orthorhombic Ti2SO3 (space group Amm2); SevenNet-l3i5 (machine-learned potential); average volume per atom 13 Å3/atom
monoclinic GeSi2O6 (space group C2); PBE+D3; average volume per atom 13 Å3/atom
tetragonal WSi2 (space group I4/mmm); PBE; average volume per atom 14 Å3/atom; vs lab value: volume = 13.48 Å³/atom (diffraction)
monoclinic AsP (space group C2); PBE+D3(BJ); average volume per atom 20 Å3/atom